When Ga_{Ge} in a sheet of ordered Sn0.5Ge0.5SSe (with 25% gallium) is calculated with MS2 (remark: doubtful), the work function is 6.36 eV. When a (0001)-oriented surface of Sc3Cd in P63/mmc, hexagonal (7.8 Å thick) is calculated with PBE, the work function is 3.74 eV. We ran PBEsol on ordered Hf1.5Zr0.5SnO in C2, monoclinic and found that its density of states within about 0.4 eV of the Fermi level is 0.596 states/eV per atom. We ran HSE06 on a (001)-oriented surface of ordered Si0.5Sn0.5 in Pmma, orthorhombic (slab thickness 6.1 Å, H-passivated) and found that its theoretical smallest direct gap is 1.777 eV. We ran rev-vdW-DF2 on neutral V_{Zn} in PbSnZnSe3 in P3m1, trigonal (24-atom supercell) and found that its density of states within about 0.4 eV of the Fermi level is 0.215 states/eV per atom. We ran LDA on a (11-20)-oriented surface of ordered PbSe0.5Te0.5 in R-3m, rhombohedral (6.6 Å thick) and found that its work function is 4.67 eV. We ran PBE on the (10-11) surface of Pt2Cu3 in R-3m (4.6 Å film) (remark: doubtful: it includes the strain energy of another functional's geometry) and found that its surface energy is 2.05 J/m². When a neutral N vacancy (site 4 of 6) in GaAlN2 in P3m1 (48-atom cell) is calculated with PBEsol (remark: doubtful), the net spin moment of the cell is 0.188 μB and the largest spin moment on one atom is 0.026 μB. We ran MEAM (force field) on Pd5Cu2 in C2/m, monoclinic and found that its shear modulus (Hill average) is 43.97 GPa, its Young's modulus (Hill average) is 121.9 GPa, its Poisson's ratio (Hill average) is 0.386, its longitudinal speed of sound in a polycrystal is 4.550 km/s, its transverse speed of sound in a polycrystal is 1.959 km/s and its elastic Debye temperature is 275.8 K. When neutral V_{In} in β-NaFeO2-type LiInSe2 (32-atom host supercell, chemical potentials taken from the elemental phases) is calculated with PBEsol (remark: doubtful: it includes the strain energy of another functional's geometry), the formation energy is 4.11 eV. We ran PBE on FePd2Co3Ni3 in P31m, trigonal and found that its magnetic moment is 1.16 μB per atom. When a (10-10)-oriented surface of NiAs-type NiBi (14.2 Å thick) is calculated with PBEsol (remark: doubtful: the k-mesh, or the interpolation on it, may be too coarse), the density of states within about 0.2 eV of the Fermi level is 0.719 states/eV per atom. We ran PBE on neutral V_{O} (site 1 of 4) in ordered Sn0.75Ge0.25O2 in P2/m, monoclinic (24-atom supercell) and found that its mean outward shift of the defect site's first shell of neighbours is -0.016 Å and its largest shift of a host atom is 0.109 Å. When a nanosheet of TiOBr in Pmmn, orthorhombic (number of layers: 2) is calculated with PBE+D3(BJ), the cleavage energy is 0.37 J/m². We ran r²SCAN on a (11-20)-oriented surface of ordered Ga0.8Al0.2P in R3m, rhombohedral (7.7 Å thick) and found that its theoretical smallest direct gap is 1.903 eV. When the (11-20) surface of WC-type TaC in P-6m2 (6.0 Å film) is calculated with PBE, the density of states within about 0.2 eV of the Fermi level is 0.469 states/eV per atom. When a (110)-oriented surface of Ge2N2O in Cmc21, orthorhombic (14.8 Å thick) is calculated with r²SCAN, the theoretical smallest direct gap is 2.723 eV. When a (001)-oriented surface of WGe2 in I4/mmm, tetragonal (16.4 Å thick) is calculated with PBE, the theoretical band gap is 0.00 eV. We ran LAK on the (100) surface of Cd2Hg3SeTe4 in Imm2 (6.8 Å film) (remark: doubtful: it includes the strain energy of another functional's geometry) and found that its surface energy is 0.22 J/m². We ran PBEsol on CaCu5-type LaNi5 in P6/mmm, hexagonal and found that its lattice constant a is 4.917 Å and its lattice constant c is 3.919 Å. In experiments on it, a = 5.008, c = 3.983 Å (diffraction). When a (10-10) surface slab of SiO2 (film thickness ~7 Å) is calculated with revPBE, the electron affinity is 5.25 eV. When CaMnBi2 in P4/nmm, tetragonal is calculated with PBE (remark: not the ground state), the volume is 27.5 Å³ per atom. Experiment gives CaMnBi2 (P4/nmm) a volume of 28.05 Å³/atom (diffraction). We ran PBE on a (11-20)-oriented surface of GaAlNP in R3m, rhombohedral (5.3 Å thick) and found that its electron affinity is 4.61 eV. We ran PBEsol on a (11-20)-oriented surface of CoNiCu in P3m1, trigonal (4.9 Å thick) and found that its surface energy is 2.46 J/m². We ran LDA on TaMoN2 in P-3m1 and found that its density of states within about 0.4 eV of the Fermi level is 0.367 states/eV per atom. When a (010)-oriented surface of ordered In0.6Al0.4As0.8Sb0.2 in Cm, monoclinic (4.3 Å thick) is calculated with PBEsol, the ionization energy is 5.24 eV. When a (001)-oriented surface of pyrite-type NiS2 (8.3 Å thick) is calculated with r²SCAN (remark: doubtful: it includes the strain energy of another functional's geometry), the surface energy is 0.18 J/m². When a (010)-oriented surface of K2Au2GeSe4 in Fddd, orthorhombic (14.0 Å thick) is calculated with WC, the electron affinity is 3.60 eV. When Sb substituting for Te (site 3 of 4) in Cd5SeTe4 in Cm (1 in 12) is calculated with MACE-MPA-0 (machine-learned potential), the substitution energy is 1.10 eV. When the (0001) surface of Mn3Fe4 in R-3m (11.2 Å film) is calculated with PET-OMat-S (machine-learned potential), the surface energy is 2.84 J/m². We ran PET-MAD-S 1.6+D3(BJ) (machine-learned potential) on Al4As3P in P-43m and found that its longitudinal speed of sound in a polycrystal is 6.115 km/s, its transverse speed of sound in a polycrystal is 3.496 km/s and its elastic Debye temperature is 412.8 K. When neutral V_{Al} in sodalite-type Ca4Al6O12S in I-43m, cubic (46-atom host supercell, chemical potentials taken from the elemental phases) is calculated with PET-OMat-S (machine-learned potential), the formation energy is 12.36 eV.